DFT results

Within DFT-PBEsol, an isolated sheet of MoTe2 is found to have an average in-plane Young's modulus Y2D of 87.76 N/m. rock salt RbBr (ε_biax = +1% in the (001) plane) was studied in DFT-PBEsol, where its frequency of the lowest Γ-point optical mode (negative values denote imaginary frequencies) equals 78.44 cm-1, its relative permittivity εr (electronic contribution, averaged over directions) equals 2.563, its mean long-wavelength refractive index equals 1.601 and its optical anisotropy Δn (ne − no) equals 0.004. Experiment gives unstrained RbBr (NaCl type, Fm-3m) an electronic permittivity of 2.3 (infrared reflectivity oscillator fit). Experiment gives unstrained RbBr (rocksalt, Fm-3m) a refractive index of 1.55 (single crystal). Ta2WMoC4 [Amm2] (+3% biaxial strain in the (010) plane, other dimensions held) was studied in DFT-PBEsol, where its density of states within about 0.2 eV of the Fermi energy equals 0.639 states/eV per atom, its elastic strain energy equals 45.46 meV atom⁻¹ and its average in-plane stress (tensile positive) equals 21.03 GPa. Within DFT-PBE, NbIrGe [Pnma] (ε_biax = +1.5% in the (001) plane) is found to have a distance from Ge to its farthest first-shell neighbor of 2.858 Å and a lattice strain Δd/d0 of the (001) planes of -1.159 %. Within Stillinger-Weber (force field), CdHgTe2 [P3m1] (ε_biax = +1% in the (0001) plane) is found to have an elastic strain energy of 1.566 meV atom⁻¹ and an average in-plane stress (tensile positive) of 0.741 GPa. CaCu3Ti4O12 [Im-3] (ε_biax = +0.75% in the (111) plane) was studied in DFT-PBEsol, where its unit-cell parameter a equals 7.391 Å, its density ρ equals 5.052 g/cm3, its average nearest-neighbor distance ⟨dNN⟩ equals 1.987 Å, its d_min(Ca–first shell) equals 2.583 Å, its distance from Ca to its farthest first-shell neighbor equals 2.602 Å and its lattice strain Δd/d0 of the (111) planes equals -0.660 %. Experiment gives unstrained CaCu3Ti4O12 (Im-3) a = 7.397 Å (ceramic, XRD). LiMg2Pt [Fm-3m] ((001) biaxial strain, ε∥ = +1%, ε⊥ = 0) was studied in PET-OMAD-S (machine-learned potential), where its frequency of the lowest Γ-point optical mode (negative values denote imaginary frequencies) equals 149.2 cm-1. HfTi3O8 [Cm] (ε_biax = -2% in the (100) plane) was studied in DFT-PBEsol, where its unit-cell parameter a equals 12.47 Å, its lattice constant b equals 3.755 Å, its unit-cell parameter c equals 8.548 Å, its density ρ equals 5.082 g/cm3, its average nearest-neighbor distance ⟨dNN⟩ equals 1.842 Å and its d_min(Ti–first shell) equals 1.726 Å. cubic SrCl2 was studied in HSE06@PBE, where its calculated energy gap equals 6.46 eV. Measurements on SrCl2 (Fm-3m) find a band gap of 7.5 eV. Within PET-OMAD-S (machine-learned potential), InGaBAs3 [P3m1] is found to have a frequency of the lowest Γ-point optical mode (negative values denote imaginary frequencies) of 36.43 cm-1. Within DFT-PBE, PbZrO3 [P4mm] is found to have a volume per atom of 15.1 Å³ per atom. When PbZrO3 (Pbam) is measured, the volume is 14.27 Å³/atom (100 K, diffraction). AgCu7O4 [P2/m] was studied in DFT-PBE (remark: doubtful: it includes the strain energy of another functional's geometry), where its ΔHf equals -0.32 eV per atom. K5ClBr4 [I4/mmm] was studied in SevenNet-l3i5 (machine-learned potential), where its bulk modulus B0 equals 14 GPa. Ni3Zn [Pm-3m] (in the Ni3Si lattice) was studied in DFT-PBEsol, where its bulk modulus B0 equals 252 GPa. CrNbS4 [P-6m2] (at p = 8 GPa) was studied in rVV10 (remark: doubtful), where its density of states within about 0.2 eV of the Fermi energy equals 0.450 states/eV per atom. Within DFT-PBE, InGa2Al2P5 [R3m] (ε_biax = -3% in the (11-20) plane) is found to have a volume per atom of 21.2 Å³ per atom. Si6C4SnGe [P1] was studied in DFT-PBEsol (remark: doubtful: it relaxed to a cell whose proportions differ from the given one's by over 8%), where its volume per atom equals 13.5 Å³ per atom. Within DFT-PBE, Mg2SnGeO6 [R3] is found to have a density ρ of 5.137 g/cm3, an average nearest-neighbor distance ⟨dNN⟩ of 1.978 Å, a unit-cell parameter a of 5.180 Å, a unit-cell parameter c of 14.02 Å and a ⟨d⟩ from the Sn site to its 6 NNs of 2.097 Å. SnWO5 [Pm] was studied in DFT-PBE, where its frequency of the lowest Γ-point optical mode (negative values denote imaginary frequencies) equals -121.2 cm-1. Within DFT (r2SCAN), Ba3Ti2SnO9 [Cmmm] (under uniaxial strain of +2.4% in the [100] direction) is found to have a volume per atom of 13.4 Å³ per atom. Within DFT-PBEsol, LaAlO3 [Imma] is found to have a unit-cell parameter a of 5.339 Å, a lattice constant b of 7.539 Å, a unit-cell parameter c of 5.362 Å, a density ρ of 6.583 g/cm3, an average nearest-neighbor distance ⟨dNN⟩ of 2.010 Å and a d_min(Al–first shell) of 1.899 Å. Experiment gives LaAlO3 (rhombohedral perovskite, R-3c) a density of 6.51 g/cm³. Within PET-MAD-S 1.6 (machine-learned potential), NaHgP [P6_3mc] is found to have an elastic stiffness c44 of 3.95 GPa and a Poisson's ratio (Hill) of 0.297. Within LDA (VWN), Al3PAs2 [I-4m2] (remark: doubtful) is found to have a CBM effective mass of 0.33 m₀. Within MACE-MPA-0 (machine-learned potential), Y2MoN2O2 [P-6m2] is found to have a volume per atom of 14.5 Å³ per atom.